MS2 run on TaGe [F-43m] finished: calculated electronic band gap = 0.0 eV
GGA-PBEsol run on Fe3Co2Ni intermetallic [P4/mmm] finished: mean atomic volume = 11 Å³ per atom
GGA-PBE run on Zn2PbP2 [P-4m2] finished: mean atomic volume = 20 Å³ per atom
GGA-PBEsol run on HfGe2Si3N8 [Cm], +2.4% uniaxial strain along [001] finished: lattice parameter along the a axis = 9.962 Å, unit-cell parameter b = 5.774 Å, c lattice constant = 5.927 Å, density = 6.243 g cm⁻³, mean nearest-neighbour distance = 1.872 Å, shortest center-to-vertex distance in the Hf coordination polyhedron = 2.065 Å
GGA-PBEsol run on TaW [Cmmm] finished: electronic density of states near the Fermi level (within about 0.2 eV) = 0.720 states/eV per atom, Fermi-surface average of vF = 6.592 10⁵ m/s
DFT-LDA run on CSi3 [P3m1] (remark: without LO-TO splitting) finished: maximum zone-center phonon frequency (no LO-TO splitting) = 717 cm⁻¹
PBE+D3(BJ) run on Hf3Zr2S10 [P-3m1] finished: lattice parameter along the a axis = 3.616 Å, c lattice constant = 28.69 Å, density = 5.309 g cm⁻³, mean nearest-neighbour distance = 2.547 Å, shortest center-to-vertex distance in the S coordination polyhedron = 2.544 Å, maximum first-shell S–neighbour separation r_max = 2.551 Å
WC run on strontium zirconium titanium oxide (Sr2ZrTiO6) [Fm-3m] (remark: doubtful: it includes the strain energy of another functional's geometry) finished: formation energy = -3.3 eV atom⁻¹
GW (G0W0@PBE) run on wurtzite aluminum monophosphide [P63mc] finished: calculated lowest direct band-gap energy E_dir = 3.294 eV [measured: AlP (cubic, F-43m): smallest direct gap = 3.6 eV (4.2 K, at Γ point)]
r2SCAN+rVV10 run on BN [P-6m2], -1.6% biaxial strain in the (0001) plane finished: energy relative to the unstrained structure = 17.02 meV/atom, half-trace of the in-plane stress tensor (compression negative) = -19.77 GPa
optB88-vdW run on Hf3Si3N8 [P-6] finished: calculated lowest direct band-gap energy E_dir = 2.291 eV
SevenNet-l3i5 (machine-learned potential) run on barium titanium lead oxide (Ba3Ti2PbO9) [Amm2] finished: softest optical mode frequency at q = 0 (negative if unstable) = -304.5 cm⁻¹
DFT-LDA run on GeSiO4 [Cmmm], +3% biaxial strain in the (001) plane, other dimensions held finished: softest optical mode frequency at q = 0 (negative if unstable) = 199.3 cm⁻¹, average high-frequency dielectric constant = 3.978
PET-OMat-S (machine-learned potential) run on calcite-type scandium orthoborate [R-3c] finished: mean atomic volume = 10 Å³ per atom [measured: volume = 9.93 Å³/atom (diffraction)]
SevenNet-l3i5 (machine-learned potential) run on Zn2SnGeO6 [R3], -1.5% biaxial strain in the (0001) plane finished: mean atomic volume = 11 Å³ per atom
r2SCAN meta-GGA run on ZnCdSSe [Pm], -2% uniaxial strain along [010] finished: mean atomic volume = 24 Å³ per atom
PBE+D3(BJ) run on hafnium zirconium tin sulfide (HfZrSnS6) [P3m1], +1.5% biaxial strain in the (0001) plane finished: energy relative to the unstrained structure = 4.655 meV/atom, half-trace of the in-plane stress tensor (compression negative) = 2.290 GPa
PBE+U run on strontium scandium vanadium oxide (Sr2ScVO6) [P21/c] finished: formation energy = -3.2 eV atom⁻¹
GGA-PBE run on lanthanum cadmium indium carbide (La6CdInC2) [P4/mmm], +2.4% biaxial strain in the (110) plane finished: calculated electronic band gap = 0.0 eV
r2SCAN+D3(BJ) run on strontium tin oxide (SrSn3O4), 2D form finished: calculated lowest direct band-gap energy E_dir = 1.979 eV
GGA-PBE run on beryllium zinc selenide (BeZnSe2) [P3m1] finished: calculated electronic band gap = 2.1 eV
MACE-MPA-0 (machine-learned potential) run on PtNiCuAl3 intermetallic [P3m1] finished: bulk modulus K = 159 GPa
GGA-PBE run on VPt2NiSi2 [Pmc21], on the lattice of VCo2NiSi2 finished: net spin moment = 0.1 μB per atom
GGA-PBE run on tetragonal K2SnCl6 [P4/mnc] finished: structural energy difference relative to the Fm-3m form = -6.52 meV/atom
HSE06 hybrid DFT run on SrC2-II [C2/c] finished: calculated lowest direct band-gap energy E_dir = 3.784 eV
LDA (VWN) run on chromium(III) oxide chloride, 2D form finished: maximum spin magnetic moment on a single atom = 2.598 μ_B
r2SCAN meta-GGA run on TiSiC2 [Cm], +1.6% biaxial strain in the (001) plane finished: orientationally averaged effective hole mass (harmonic average) = 0.947 m_e
GGA-PBEsol run on disilicon dinitride oxide [Cmc21], +2.4% biaxial strain in the (010) plane finished: orientationally averaged effective hole mass (harmonic average) = 1.907 m_e, energy relative to the unstrained structure = 14.17 meV/atom, half-trace of the in-plane stress tensor (compression negative) = 8.087 GPa
r2SCAN meta-GGA run on LiBiS2 [P4/mmm], +2.25% biaxial strain in the (001) plane finished: calculated electronic band gap = 0.0 eV
PBE0@PBE run on SnW3Se6Te2, sheet (remark: doubtful: the step to a band edge, which was taken from another method's bands, may not hold here) finished: electron affinity χ = 4.2 eV
LDA+SOC run on 2H-tungsten(IV) selenide [P63/mmc] finished: calculated electronic band gap = 0.8 eV [measured: band gap = 1.2 eV (indirect)]
r2SCAN+rVV10 run on SiGe [Imm2] finished: mean atomic volume = 21 Å³ per atom